Computed values

| Compound | Space group | Functional | K0 [GPa] | experimental value |
|---|---|---|---|---|
| mercury telluride HgTe | F-43m | r2SCAN+rVV10 | 43 | bulk modulus 42.3 GPa |
| Y3CS | C2 | PBEsol | 83 | - |
| strontium nickel phosphide SrNi4P12 | Im-3 | r2SCAN | 122 | - |
| HfTa3Ge4As4 | P4mm | r2SCAN | 147 | - |